Simulation summary

r²SCAN+rVV10 gives altaite (PbTe) an atomic volume of 34.2 Å³ per atom. Measurements on it find a volume of 33.36 Å³/atom (120 K, diffraction).
DFT (r2SCAN) predicts that Hf2TaPbB4 [Immm] has an atomic volume of 13.5 Å³ per atom.
hybrid DFT (HSE06) predicts that SrCu2O4 [Pbcm] has a calculated minimum direct band gap of 2.19 eV, a density ρ of 5.10 g/cc and an E_compound − E_competing phases of 35 meV atom⁻¹.
DFT (r2SCAN) gives the (111) facet of IrCu2Zn5 [P4/mmm] a surface energy σ of 1.29 J/m2.
DFT (r2SCAN) gives Tm2Te3 [Fddd] a bulk modulus B of 36 GPa.
DFT (r2SCAN) predicts that FePd8 [Immm] (remark: 69% if the elements aren't told apart) has a surface area fraction of the dominant form on the equilibrium crystal shape of 41 %.
r²SCAN+U+rVV10 predicts that CuSi2O5 [Pnma] has a density ρ of 3.57 g/cc and an E_compound − E_competing phases of 62 meV atom⁻¹.
hybrid DFT (HSE06) predicts that V_{O} (q = 0) in CuAl5O9 [P-3] has a ΔM_tot per vacancy of -2 μB.
hybrid DFT (HSE06) gives ZnZrSn5O13 [C2/m] a formation energy of -1.91 eV/atom.
DFT (r2SCAN) predicts that the (114) facet of Nd2WO6 [I4_1/acd] has a surface energy σ of 0.83 J/m2.
hybrid DFT (HSE06) gives CdSiI2F4 [I-4] a calculated minimum direct band gap of 3.75 eV and a calculated band-gap energy (incl. SOC) of 3.41 eV.
DFT (r2SCAN) gives RbScF4 [Cmc21] a calculated bandgap of 6.93 eV.
DFT (r2SCAN) gives MgIr5PtZnGa4 [Imm2] a bulk modulus B of 224 GPa.
r²SCAN+rVV10 gives Na2VCl6 [R-3] a density ρ of 2.46 g/cc, an E_compound − E_competing phases of 20 meV atom⁻¹ and an atomisation energy per atom of 3.43 eV/atom.
r²SCAN+rVV10 predicts that Ba3AlO4F [I4/mcm] has an atomic volume of 16.5 Å³ per atom.
HSEsol gives Zn2AuGaTe4 [I-42m] a net spin moment of 0.00 Bohr magnetons per atom.